formula & space group & system & method & remark & result & experiment \\
\hline
monoclinic CoPt$_{3}$GeSi$_{3}$ & Pm & +0.75% uniaxial strain parallel to [100] & PBE & - & density of states within about 0.2 eV of the Fermi energy 0.303 states/eV per atom; strain-induced change in total energy 0.487 meV per atom; uniaxial stress (tension positive) 1.276 GPa & - \\
hexagonal ZrOs$_{2}$ & P6$_{3}$/mmc & under biaxial strain of +2.4% in the (0001) plane & PET-MAD-S 1.6 (machine-learned potential) & - & strain-induced change in total energy 25.48 meV per atom; mean in-plane stress σ$_{∥}$ (positive = tensile) 9.478 GPa & - \\
monoclinic CuZn$_{3}$O$_{4}$ & C2/m & - & r2SCAN & - & highest spin moment of any atom 0.647 μ_B & - \\
Sn6CSi3 & Cm & - & r2SCAN & - & mean distance between the carbon site and the 4 closest atoms 2.239 Å & - \\
trigonal TiMoN$_{2}$ & P3m1 & - & PW91 & doubtful: it includes the strain energy of another functional's geometry & ΔE$_{f}$ -1.2 eV/atom & - \\
TiNbO4 & Cmmm & -2% biaxial strain in the (100) plane & PBEsol & - & mean atomic volume 11 Å³/atom & - \\
NiCuAl & P3m1 & - & PBEsol & - & density of states within about 0.2 eV of the Fermi energy 0.535 states/eV per atom; mean magnitude of the group velocity on the Fermi surface 4.863 10⁵ m/s & - \\
rhombohedral Co$_{2}$AgCu & R3m & +2% (0001) biaxial strain, out-of-plane dimension fixed & PBEsol & - & density of states within about 0.2 eV of the Fermi energy 0.620 states/eV per atom; mean magnitude of the group velocity on the Fermi surface 4.528 10⁵ m/s; near-E$_{F}$ spin polarization -49.52 %; highest spin moment of any atom 1.698 μ_B; strain-induced change in total energy 12.51 meV per atom; mean in-plane stress σ$_{∥}$ (positive = tensile) 7.709 GPa & - \\
tetragonal Pb$_{2}$ZrSnO$_{6}$ & P4mm & at a pressure of 7.5 GPa & TPSS & doubtful: it includes the strain energy of another functional's geometry & relative enthalpy ΔH vs. the Fm$\bar{3}$m polymorph -8.30 meV per atom & - \\
Na2PtH6 & Fm-3m & +2% biaxial strain in the (001) plane & PBEsol & - & static k value 7 & - \\
tetragonal Al$_{3}$AsSb$_{2}$ & I$\bar{4}$m2 & - & PBE & - & average electron effective mass 0.11 m₀ & - \\
cubic Mn$_{3}$Si & Pm$\bar{3}$m & - & PBEsol & - & bulk modulus K 235 GPa & - \\
trigonal Mg$_{2}$Cd$_{2}$Se$_{3}$Te & P3m1 & - & PBE & - & directionally averaged hole effective mass (harmonic mean) 0.419 m₀; Hill shear modulus 14.26 GPa; Young's modulus (Voigt–Reuss–Hill average) 38.38 GPa; C$_{11}$ 61.43 GPa; C$_{12}$ 33.76 GPa & - \\
monoclinic FePt$_{3}$B$_{4}$ & Pm & - & PET-OMat-S (machine-learned potential) & - & bulk modulus K 242 GPa & - \\
tetragonal CaSe$_{2}$ & I4/mmm & +1% uniaxial strain parallel to [001] & PBE+D3(BJ) & - & strain-induced change in total energy 0.289 meV per atom; uniaxial stress (tension positive) 0.410 GPa & - \\
orthorhombic Sn$_{2}$Cd$_{2}$Se$_{3}$Te & Pmmm & - & PBE & - & mean atomic volume 27 Å³/atom & - \\
orthorhombic KCNS & Pbcm & - & HSE06@PBE & - & theoretical band-gap energy 5.2 eV & - \\
CuSe & F-43m & - & PBEsol & - & density of states within about 0.2 eV of the Fermi energy 0.777 states/eV per atom; mean magnitude of the group velocity on the Fermi surface 5.471 10⁵ m/s; relative energy E$_{rel}$ (reference: P63/mmc structure) -1.49 meV per atom & - \\
orthorhombic Ba$_{2}$SrTi$_{3}$O$_{9}$ & Cmmm & +1.6% uniaxial strain parallel to [100] & LAK & - & theoretical band-gap energy 2.3 eV & - \\
B2 MgAu & Pm$\bar{3}$m & under biaxial strain of -1.5% in the (111) plane & revPBE+D3(BJ) & - & density of states within about 0.2 eV of the Fermi energy 0.274 states/eV per atom; mean magnitude of the group velocity on the Fermi surface 13.52 10⁵ m/s; strain-induced change in total energy 5.338 meV per atom; mean in-plane stress σ$_{∥}$ (positive = tensile) -3.445 GPa & - \\
trigonal Hf$_{2}$Se$_{3}$Te & P$\bar{3}$m1 & - & PBEsol & - & density of states within about 0.4 eV of the Fermi energy 0.187 states/eV per atom & - \\
TlGa3AlSb5 & R3m & - & PET-MAD-S 1.6+D3(BJ) (machine-learned potential) & - & C$_{44}$ 21.01 GPa; Poisson's ratio ν$_{H}$ in the Hill approximation 0.284; polycrystalline longitudinal sound velocity 3.724 km/s; transverse wave speed c$_{T}$ in a polycrystalline solid 2.046 km/s; Debye temperature Θ$_{D}$ from the average sound velocity 218.2 K & - \\
WZ AlAs & - & -1.2% uniaxial strain parallel to [11$\bar{2}$0] & PBEsol & - & wavenumber of the lowest-lying optical phonon at the Brillouin zone centre (negative if imaginary) 66.29 1/cm; ε$_{∞}$ (isotropic average) 9.513 & unstrained AlAs (F-43m): electronic permittivity = 8.16 \\
orthorhombic V$_{2}$TaMoSi$_{4}$ & Pmm2 & - & PBEsol & - & density of states within about 0.2 eV of the Fermi energy 0.615 states/eV per atom & - \\
monoclinic Pt$_{2}$Co$_{2}$GeSi$_{3}$ & Pm & - & PET-OMat-S (machine-learned potential) & - & Hill shear modulus 73.90 GPa; Young's modulus (Voigt–Reuss–Hill average) 193.8 GPa & - \\
hexagonal La$_{2}$BiAlO$_{6}$ & P$\bar{6}$m2 & - & HSE06@PBE & - & theoretical minimum vertical band gap 3.772 eV & - \\
hexagonal AuZn & P6$_{3}$/mmc & - & PET-OMat-S (machine-learned potential) & - & wavenumber of the lowest-lying optical phonon at the Brillouin zone centre (negative if imaginary) 69.90 1/cm & - \\
Ba2Au3Sc3O8 & R32 & - & MACE-MPA-0 (machine-learned potential) & - & wavenumber of the lowest-lying optical phonon at the Brillouin zone centre (negative if imaginary) -240.7 1/cm & - \\
cubic BaZn & Pm$\bar{3}$m & - & r2SCAN & - & mean atomic volume 34 Å³/atom & - \\
CdGeSb2Se5 & P3m1, #156 & (0001) biaxial strain, ε = +0.5% & rev-vdW-DF2 & doubtful: the gap is so narrow that the bands may be inverted & average electron effective mass 0.15 m₀ & - \\
B2 TiRu & - & - & optB88-vdW & - & bulk modulus K 221 GPa & - \\
ZrSnS4 & - & sheet, +2.4% uniaxial strain in its plane, at right angles to a shortest lattice vector, other dimensions held & PBEsol & - & wavenumber of the lowest-lying optical phonon at the Brillouin zone centre (negative if imaginary) 27.44 1/cm & - \\